Compound & Space group & Case & Functional & Theoretical band gap [eV] & experiment \\
\hline
monoclinic As₂AuHgPb & #8 & - & PBEsol+D3 & 0.00 & - \\
MoSeTe₃Ti & - & freestanding sheet, on the lattice of WMoSeTe3 & PBE & 0.00 & - \\
monoclinic Al₂GaN₃ & #8 & +3% uniaxial strain along [100] & HSE06@PBE & 4.23 & Al2GaN3 (alloy, P63mc): band gap 4.87 eV (film, optical transmittance and reflectance) \\
fluorite-type O₂Si & #225 & - & GW (G₀W₀@PBE) & 3.60 & O2Si (amorphous, fused silica): band gap 9.0 eV (298 K) \\
tetragonal Hg₄MgS₅ & #82 & - & HSE06@PBE & 1.11 & - \\
trigonal MoS₈VW₂ & #156 & at 1.5 GPa & PBE+D3(BJ) & 0.00 & - \\
tetragonal O₆Pb₂TiZr & #123 & - & optB86b-vdW & 2.29 & - \\
Al4TeSeS2 & P3m1 & +0.75% uniaxial strain along [1-100] & HSE06+D3(BJ) & 0.97 & - \\
B2AsSb & P-4m2 & -1% biaxial strain in the (001) plane & GW (G₀W₀@PBE) & 1.17 & - \\
GeSe₆Sn₂ & - & freestanding sheet, +6% biaxial strain in its plane & PBE & 0.73 & - \\
monoclinic GePdPtSi & #6 & -3% uniaxial strain along [100] & PBE & 0.00 & - \\
orthorhombic Br₃InSn & #62 & - & LDA & 1.76 & - \\
orthorhombic NiSi₂Zr & #31 & - & SCAN & 0.00 & - \\
trigonal CdS₂Se₂Zn₃ & #156 & -3.6% biaxial strain in the (0001) plane & WC & 0.48 & - \\
CaAl2Si2-type BaCd2As2 & P-3m1 & - & revTPSS & 0.33 & band gap 0.73 eV (powder, photoluminescence) \\
tetragonal Bi₂SnTe₄ & #119 & - & r2SCAN & 0.00 & - \\